First-principles data

| Formula | Space group | System | Method | Remark | Result | experimental value |
|---|---|---|---|---|---|---|
| BaMnSb2O8 | C2/m | spins parallel | DFT (LDA) | - | largest on-site spin moment 2.566 μB | - |
| LiEuGe2 | Pnma | - | PBE+U | - | largest on-site spin moment 6.730 μB | - |
| Ag₂UF₆ | P6̄2m | - | PBEsol+SOC | - | largest on-site spin moment 1.580 μB; largest orbital moment magnitude on any atom 2.862 μB | - |
| KMnBiCl₆ | P312 | ferromagnetic (0001) planes stacked antiferromagnetically | DFT-HSE06 | - | largest on-site spin moment 4.577 μB | - |
| La₃Pd₂Ni₂Zn₄ | Immm | - | DFT-PBE | - | largest on-site spin moment 0.000 μB | - |
| H₆VO₃F₃ | R3m | 6 GPa | DFT-PBEsol | - | largest on-site spin moment 1.838 μB | - |
| Na2AuCoO4 | Pm | -1% biaxial strain in the (100) plane | DFT-HSE06 | - | largest on-site spin moment 1.784 μB | - |
| LiCrTe₂ | P3̄m1 | - | TASK | - | largest on-site spin moment 3.266 μB | ordered moment 3.09 μB (for Cr, 1.8 K, neutron powder diffraction) |
| Co₃AuN | P4̄m2 | - | DFT-PBEsol | not the ground state | largest on-site spin moment 1.248 μB | - |
| MnBiO₄ | I4₁/amd | parallel spins | r2SCAN0 | - | largest on-site spin moment 1.992 μB | - |
| Y₂MnZrS₆ | R3 | two-up, one-down spin sequence | PBEsol+U | - | largest on-site spin moment 4.475 μB; energy difference ΔE with respect to the FM-initialised solution -3.052 meV per Mn atom | - |
| EuAgTeF | P4/nmm | with the lattice vectors of EuAgSeF | DFT-HSE06 | - | largest on-site spin moment 6.707 μB | - |
| Sr₃NiO₄ | Pm3̄m | - | AM05+U | not the ground state | largest on-site spin moment 1.741 μB; ν_H 0.242; polycrystalline longitudinal elastic wave velocity v_l 5.899 km/s; S-wave velocity of the polycrystalline material 3.440 km/s; Debye temperature from elastic constants 456.8 K | - |
| CrSbF₆ | R3̄ | with the lattice vectors of MoSbF₆ | PBEsol+U | - | largest on-site spin moment 2.839 μB | - |
| Sc₂MnCdC | P4/mmm | with the lattice vectors of Sc₂MnAuC | DFT (LDA) | - | largest on-site spin moment 0.000 μB | - |
| Ca3Fe2O5Br2 | I4/mmm | -4.5% biaxial strain in the (001) plane, other dimensions held | HSE06+D3(BJ) | doubtful: the k-mesh, or the interpolation on it, may be too coarse | largest on-site spin moment 4.130 μB | - |
| Cd3MnS3Se | Amm2 | -1% biaxial strain in the (001) plane | DFT-HSE06 | - | largest on-site spin moment 4.475 μB | - |
| Sr₂CoZnO₂S₂ | P3m1 | - | DFT-PBEsol | - | largest on-site spin moment 2.302 μB | - |
| La₂FeRhO₆ | R3̄ | - | SOGGA | - | largest on-site spin moment 3.739 μB; median optical transition energy E_med 2.357 eV | - |
| SnTaVS6 | P-31c | - | HSE06+D3(BJ) | - | largest on-site spin moment 1.807 μB | - |
| HCoOCl | P6₃mc | parallel spins | DFT-PBEsol | - | largest on-site spin moment 2.560 μB | - |
| Cr₂SSe₂ | R3̄m | - | rev-vdW-DF2 | - | largest on-site spin moment 2.942 μB | - |
| RaMnSeO6 | P312 | at 6 GPa | DFT-HSE06 | - | largest on-site spin moment 2.890 μB | - |
| Sm₂NiZnO₆ | C2/m | - | DFT-HSE06 | - | largest on-site spin moment 4.893 μB | - |